{"compound": "MnRhSe₄", "space_group": "P2/m, no. 10", "system": "two-dimensional structure, 1 layer", "method": "r²SCAN+rVV10", "D(E) averaged from about 0.2 eV below to about 0.2 eV above EF [states/eV per atom]": 0.487, "spin polarization P close to the Fermi level [%]": 6.26, "largest single-site spin moment (m_max) [Bohr magnetons]": 3.242}
{"compound": "Fe₂CaSi₂", "space_group": "I4/mmm, no. 139", "system": "(101) slab, 3.6 Å film", "method": "DFT-HSE06", "D(E) averaged from about 0.2 eV below to about 0.2 eV above EF [states/eV per atom]": 0.247, "largest single-site spin moment (m_max) [Bohr magnetons]": 2.621}
{"compound": "Cd₅SSe₂Te₂", "space_group": "Cm, no. 8", "method": "Stillinger-Weber (force field)", "atomic volume [Å3/atom]": 29.5}
{"compound": "Rb₂Te₅", "space_group": "C2/m, no. 12", "system": "(001) slab, 15.3 Å film", "method": "vdW-DF2", "CBM depth below vacuum [eV]": 3.21}
{"compound": "alpha-zinc orthovanadate", "system": "arsenic incorporated on the zinc sublattice (site 1 of 2), 1 in 6", "method": "LDA+U", "calculated largest energy gap near the Fermi level [eV]": 1.400, "calculated HOMO-LUMO gap [eV]": 1.150, "experiment": "undoped Zn3V2O8 (Cmce): band gap = 2.96 eV (powder, UV-vis absorption edge with integrating sphere)"}
{"compound": "Hg2ZnS3", "space_group": "Cmc21", "method": "DFT-r2SCAN", "calculated Eg [eV]": 0.64}
{"compound": "Ta2NbIn2Se6", "space_group": "R32", "method": "DFT-PBEsol", "lowest optical phonon frequency at Γ (imaginary shown as negative) [cm⁻¹]": 30.22}
{"compound": "Ag₅Pt", "space_group": "Pm, no. 6", "method": "EAM (force field)", "atomic volume [Å3/atom]": 16.5}
{"compound": "In₄Ag₃CuTe₈", "space_group": "R3m, no. 160", "method": "DFT-HSE06", "remark": "doubtful: it includes the strain energy of another functional's geometry", "mixing energy relative to CuInTe₂ and AgInTe₂ in the R3m structure [meV atom⁻¹]": 0.597}
{"compound": "AlCl3", "system": "sheet", "method": "DFT-r2SCAN", "CBM depth below vacuum [eV]": 2.00}
{"compound": "MnIr₂Te₆", "space_group": "C2/m, no. 12", "system": "(010) slab, 4.0 Å film", "method": "DFT-PBEsol", "magnetic moment per atom [μB/atom]": 0.35}
{"compound": "Co₉B₂Si₄", "space_group": "I4̄2m, no. 121", "system": "neutral vacant cobalt site (4-fold site), 30-atom cell", "method": "r²SCAN+rVV10", "D(E) averaged from about 0.4 eV below to about 0.4 eV above EF [states/eV per atom]": 0.520, "spin polarization P close to the Fermi level [%]": -24.91, "total spin moment ms of the cell [Bohr magnetons]": 11.98, "largest single-site spin moment (m_max) [Bohr magnetons]": 1.063}
{"compound": "iron dititanate", "space_group": "P1̄, no. 2", "system": "neutral vacant titanium site, 32-atom cell, from the pure elements", "method": "r²SCAN+rVV10", "defect formation enthalpy ΔHf [eV]": 6.37}
{"compound": "Cd₂MgO₃", "space_group": "Cc, no. 9", "method": "DFT-PBEsol", "atomic volume [Å3/atom]": 14.5}
{"compound": "Ge₆S₃Se₂Te", "space_group": "Cm, no. 8", "system": "neutral sulfur on the selenium site (site 2 of 2), 36-atom cell, from the pure elements", "method": "DFT-PBEsol", "defect formation enthalpy ΔHf [eV]": -0.06}
{"compound": "Ga₂IrO₆", "space_group": "Pnnm, no. 58", "system": "(010) slab, 10.3 Å film", "method": "DFT-HSE06", "remark": "doubtful: it includes the strain energy of another functional's geometry", "γ_surf [J m-2]": 1.16}